First-principles data

r2SCAN+rVV10 run on HgZnSi2As4 (I-42m) finished: theoretical density = 5.74 g/cm³, energy relative to the most stable decomposition products = 90 meV per atom, cohesion energy = 3.11 eV/atom, density of states at the Fermi level = 0.00 per eV per atom
r2SCAN with the RPA's correction run on NbSbO₅ (Cc, monoclinic), neutral oxygen vacancy (VO) finished: O vacancy formation energy with RPA correction = 2.88 eV
DFT-HSE06 run on InAs2O6 (R3c) finished: theoretical Eg = 3.61 eV
r2SCAN+rVV10, without spin-orbit coupling, over all directions run on Mg₉Zn₂O₁₁HF (P2/m, monoclinic) finished: electron effective mass = 0.57 m_e
r2SCAN+rVV10 run on Ba3GaSb3 (Cmce) finished: enthalpy of formation = -1.12 eV/atom
r2SCAN+rVV10 run on SnCdBr₄ (C2/m, monoclinic) finished: enthalpy of formation = -0.90 eV/atom
HSEsol run on BeHg₂₃Mg₈S₃₂ (P-42m, tetragonal) finished: theoretical Eg = 1.38 eV
r2SCAN+U run on GaFe₃La₂Ba₄O₁₂F₂ (Pmma, orthorhombic) finished: theoretical density = 6.33 g/cm³, energy relative to the most stable decomposition products = 17 meV per atom
DFT-r2SCAN run on Al₃PdF₁₂ (P-1, triclinic), (011) facet finished: surface energy per unit area = 0.78 J m⁻²
derived from HSE06, and from the study of self-trapping (r2SCAN, with the carrier's self-interaction removed), with any spin-orbit correction run on Ba₃Hf₂O₈ (C2/m, monoclinic) finished: theoretical band gap (including any spin-orbit correction) minus the self-trapped hole level depth = 2.45 eV
DFT-r2SCAN run on SnPt₂Cs (Pmmn, orthorhombic) finished: theoretical density = 8.87 g/cm³, cohesion energy = 4.24 eV/atom, density of states at the Fermi level = 0.356 per eV per atom
r2SCAN+rVV10 run on Rb8Hg2Al5VTe16 (P-42m) finished: atomic volume = 34.1 Å3/atom
DFT-r2SCAN run on Hf9N8Te8 (Pmm2) finished: theoretical density = 8.03 g/cm³, energy relative to the most stable decomposition products = 64 meV per atom, cohesion energy = 5.92 eV/atom, density of states at the Fermi level = 0.18 per eV per atom
r2SCAN+rVV10 run on bcc Fr, (110) facet finished: surface energy per unit area = 0.09 J m⁻²
DFT-r2SCAN run on Al₂MgLi (I4/mmm, tetragonal), (111) facet finished: surface energy per unit area = 0.85 J m⁻²
r2SCAN+rVV10 run on Nb₂Sn₂Se₄Cl₃ (R3, rhombohedral), (0001) facet finished: surface energy per unit area = 0.09 J m⁻²
DFT-r2SCAN run on KPtO3 (Pn-3) finished: atomic volume = 14.2 Å3/atom
DFT-r2SCAN run on Sn₇Mg₂Te₁₀ (P-3m1, trigonal) finished: atomic volume = 33.2 Å3/atom
DFT-r2SCAN run on VK₃O₄ (P2₁3, cubic) finished: theoretical density = 2.73 g/cm³, energy relative to the most stable decomposition products = 17 meV per atom, cohesion energy = 4.68 eV/atom
DFT-HSE06 run on rutile GeO₂ (P4₂/mnm, tetragonal) finished: theoretical Eg = 3.65 eV; vs experimental value: band gap = 4.68 eV (rutile, 10 K, optical absorption)
band alignment (HSE06, as a correction to r2SCAN+rVV10) run on Al₇ScP₈ (P3m1, trigonal), (10-10) facet, against: water (remark: about 0.4 eV more on a face of like energy) finished: min(HER margin, OER margin) at pH = 7 (HSE06, most stable surface) = 0.21 eV
r2SCAN+rVV10 run on Pt₂SbAs₃ (P2₁, monoclinic) finished: enthalpy of formation = -0.54 eV/atom
DFT-r2SCAN run on Ta₇HfO₂₀ (P1, triclinic) finished: theoretical density = 8.59 g/cm³, energy relative to the most stable decomposition products = 59 meV per atom, cohesion energy = 7.30 eV/atom
r2SCAN+U run on SnTi₃Mn₂O₁₂ (P-42₁m, tetragonal) (remark: the magnetic order is undecided) finished: net magnetization = 0.33 Bohr magnetons per atom